First-principles data

SrHOI (space group P6_3mc); MACE-MPA-0 (machine-learned potential); volume 23.4 Å³ per atom
LaYMg5Cd intermetallic (space group P4/mmm); DFT (r2SCAN); volume 24.7 Å³ per atom
tantalum iron silicide TaFeSi (space group Pnma); DFT (PBEsol); volume 13.0 Å³ per atom
Pb5STeSe3 (space group Imm2); SevenNet-l3i5 (machine-learned potential); volume 30.5 Å³ per atom
silver aluminum sulfide AgAlS2 (space group R-3m); PET-OMat-S+D3(BJ) (machine-learned potential); volume 19.3 Å³ per atom [experiment: AgAlS2 (P3m1): volume = 18.14 Å³/atom (diffraction)]
In2HfCl2Br4 (space group C2/m); DFT (r2SCAN); volume 31.4 Å³ per atom
Au4Sn2Bi3 intermetallic (space group C2/m); PET-OMat-S (machine-learned potential) (remark: doubtful: it relaxed to a cell whose proportions differ from the given one's by over 8%); volume 25.7 Å³ per atom
iridium indium oxide IrInO4 (space group P2/c); DFT (r2SCAN); volume 11.7 Å³ per atom
ordered Nb2Se0.5S0.5 (space group Imma); HSE06+D3(BJ); volume 16.6 Å³ per atom
strontium aluminum gallium arsenide Sr3AlGaAs4 (space group C2); PET-OMAD-S+D3(BJ) (machine-learned potential); volume 25.2 Å³ per atom
Zr3Ni4Si3Ge (space group Imm2); SG4; volume 14.1 Å³ per atom
Hf3Zr3S2Se10 (space group Cm); PET-OMAD-S+D3(BJ) (machine-learned potential); volume 22.2 Å³ per atom
Au5CuSn6 (space group P-31m); DFT (r2SCAN); volume 22.2 Å³ per atom
Li2BeSn intermetallic (space group F-43m); DFT (LDA); volume 14.0 Å³ per atom
L12 CrPt3; PET-OMat-S (machine-learned potential); volume 14.9 Å³ per atom [experiment: volume = 14.52 Å³/atom (diffraction)]
Mo5B2P (space group I4/mcm); DFT (PBEsol); volume 12.2 Å³ per atom
VZrCN (space group R-3m); DFT (r2SCAN); volume 10.6 Å³ per atom
Y8FeSb3Te2Se2 (space group C2/m); SevenNet-l3i5 (machine-learned potential); volume 28.2 Å³ per atom
Rb5AuO2Te (space group P4/mmm); r2SCANh; volume 33.7 Å³ per atom
Ta3W4Mo2 intermetallic (space group P-3m1); DFT (PBEsol); volume 16.1 Å³ per atom
rubidium lithium chromium bromide Rb2LiCrBr6 (space group P-3m1); DFT (r2SCAN); volume 30.4 Å³ per atom
RbIBr2 (space group C2/m); PET-OMat-S (machine-learned potential); volume 41.3 Å³ per atom
Ni4In2SnBi5 intermetallic (space group P-42m); PET-OMat-S (machine-learned potential); volume 23.1 Å³ per atom
VZn2Ga intermetallic (space group P4/mmm); PET-OMat-S (machine-learned potential); volume 14.2 Å³ per atom